{"formula": "β-GaN", "experiment": "band gap 3.3 eV (zincblende, direct)", "xc": "DFT (PBE)", "computed bandgap [eV]": 1.54}
{"formula": "rutile MnF2", "experiment": "band gap 9.0 eV (rutile)", "xc": "DFT (PBE)", "computed bandgap [eV]": 2.06}
{"formula": "tetragonal Li4NbO4", "sg": "I4/m, #87", "case": "(001) biaxial strain, ε = +0.5%", "xc": "DFT (PBEsol)", "computed bandgap [eV]": 0.00}
{"formula": "B82 Ni2In", "case": "at 2.5 GPa", "xc": "DFT (PBE)", "computed bandgap [eV]": 0.00}
{"formula": "cubic Pt3ZnO4", "sg": "Pm-3n, #223", "case": "same cell size and shape as Pd3ZnO4", "xc": "DFT-LDA", "computed bandgap [eV]": 0.00}
{"formula": "monoclinic ordered Ge0.9375Si0.0625", "sg": "Pm, #6", "case": "under uniaxial strain of -1.5% in the [010] direction", "xc": "GFN1-xTB (tight binding)", "computed bandgap [eV]": 0.00}
{"formula": "tetragonal NbAs", "sg": "I41md, #109", "experiment": "band gap 0 eV (a metal, no gap)", "xc": "DFT (r2SCAN)", "computed bandgap [eV]": 0.00}
{"formula": "ordered Mo0.75W0.25S2", "case": "2D slab, +1.6% in-plane biaxial strain", "xc": "HSE06@PBE", "computed bandgap [eV]": 1.87}
{"formula": "trigonal InAl2Sb3", "sg": "P3m1, #156", "case": "at 1.5 GPa", "xc": "DFT-LDA", "computed bandgap [eV]": 0.62}
{"formula": "tetragonal ordered PbHf0.5Ti0.5O3", "sg": "P4mm, #99", "case": "(001) biaxial strain, ε = -2%", "xc": "SCAN", "computed bandgap [eV]": 2.70}
{"formula": "orthorhombic Lu3TaO7", "sg": "C2221, #20", "xc": "r2SCAN+rVV10", "computed bandgap [eV]": 3.74}
{"formula": "monoclinic ordered In0.5Al0.5N", "sg": "Cm, #8", "experiment": "In0.5Al0.5N (alloy, wurtzite, P63mc): optical gap 2.56 eV (film, sputtered on sapphire, degenerate n-type 10^20-10^21 cm-3, Burstein-Moss shifted)", "xc": "DFT (PBE)", "computed bandgap [eV]": 1.22}